crystal, space group, case, functional, remark, result, experimental value
rhombohedral HgZn₃Se₃Te, "R3m, #160", -, r2SCAN, -, mean atomic volume 25.7 Å³ per atom, -
orthorhombic Ba₂CuO₃, "Immm, #71", (001)-plane biaxial strain: -1.5%, PBEsol, -, theoretical band-gap energy 0.00 eV, -
Li2BiAsO6, C2, -, sX-LDA, -, mean atomic volume 10.4 Å³ per atom, -
Ag2FeSiS4, Fmm2, -, TM, -, highest spin magnetic moment among all atomic sites 3.149 μB, -
orthorhombic BaMg₂SeS₂, "Immm, #71", -, HSE06, -, mean atomic volume 24.1 Å³ per atom, -
rhombohedral NaLiSn₂I₆, "R3, #146", -, HSE06, -, θD from the mean sound velocity 97.43 K, -
NiAs-type NbS, P63/mmc, +2% uniaxial strain along [1-100], HSE06, -, mean atomic volume 15.4 Å³ per atom, unstrained NbS (P63/mmc): volume = 15.42 Å³/atom (diffraction)
rhombohedral As₄Te₃, "R-3m, #166", -, LDA, -, mean atomic volume 24.6 Å³ per atom, -
Cs2Al2As2S, C2/m, at 2 GPa, r2SCAN, without LO-TO splitting, highest Γ-point phonon frequency 434 1/cm, -
hexagonal ZrCu₂Ga, "P6₃/mmc, #194", -, HSE06, doubtful: it includes the strain energy of another functional's geometry, heat of formation -0.36 eV/atom, -
monoclinic Au₂Ga₂S₃Se, "C2, #5", -, GAM, -, "hole eff. mass (directional harmonic avg.) 1.079 m0; shear modulus (VRH average) 14.93 GPa; VRH Young's modulus 36.80 GPa; isotropic Poisson ratio (VRH) 0.232; speed of sound (longitudinal, polycrystalline) 2.693 km s⁻¹; shear sound speed (polycrystalline) 1.591 km s⁻¹", -
trigonal Ti₆CN₅, "P-31m, #162", -, LDA, -, theoretical band-gap energy 0.00 eV, -
tetragonal BaAg₂SiSe₄, "I-42m, #121", -, r2SCAN, -, theoretical band-gap energy 0.74 eV, band gap = 1.83 eV (tetragonal)
orthorhombic WRu₂Cu, "Pmmm, #47", -, AM05, -, mean atomic volume 13.5 Å³ per atom, -
In2Al2P3As, Cmm2, -, GFN1-xTB (tight binding), -, highest phonon frequency at q = 0 for the cell used in the calculation 389.5 1/cm, -
rhombohedral In₂PSb, "R3m, #160", -, MACE-MPA-0 (machine-learned potential), -, "stiffness matrix element C44 15.99 GPa; isotropic Poisson ratio (VRH) 0.331; calculated Vickers hardness (empirical relation) 2.759 GPa; speed of sound (longitudinal, polycrystalline) 3.770 km s⁻¹; shear sound speed (polycrystalline) 1.895 km s⁻¹; θD from the mean sound velocity 201.0 K", -
orthorhombic Sc₂CoIn, "Cmmm, #65", -, PBEsol, -, mean density of states in a window of roughly ±0.4 eV centred on EF 0.608 states/eV per atom; DOS spin polarization near EF 2.08 %; highest spin magnetic moment among all atomic sites 0.632 μB, -
monoclinic La₂Al₂SeS₃, "Pm, #6", -, mTASK, -, average electron effective mass 0.54 m0, -
orthorhombic LaYSn₂, "Amm2, #38", -, optPBE-vdW, -, heat of formation -0.77 eV/atom, -
orthorhombic Mo₂B₃, "Imm2, #44", -, PBEsol, -, lowest Γ-point phonon frequency excluding acoustic modes (imaginary reported as negative) 190.3 1/cm; e-ph coupling constant 0.466; mean free path of electrons at 300 K 7.451 nm, -
FrCs3Cl4, Cmmm, -, r2SCAN, -, mean atomic volume 43.7 Å³ per atom, -
trigonal Ga₄P₂AsSb, "P3m1, #156", -, GFN1-xTB (tight binding), -, shear modulus (VRH average) 27.67 GPa; VRH Young's modulus 72.31 GPa; stiffness matrix element C11 99.79 GPa; stiffness matrix element C12 49.61 GPa; stiffness matrix element C13 32.56 GPa; stiffness matrix element C33 132.9 GPa, -
orthorhombic MgRuSn, "Pmmm, #47", -, HISS, -, mean atomic volume 19.9 Å³ per atom, -
tetragonal ZnAl₂SiP₄, "I-42m, #121", -, r2SCAN, -, heat of formation -0.57 eV/atom, -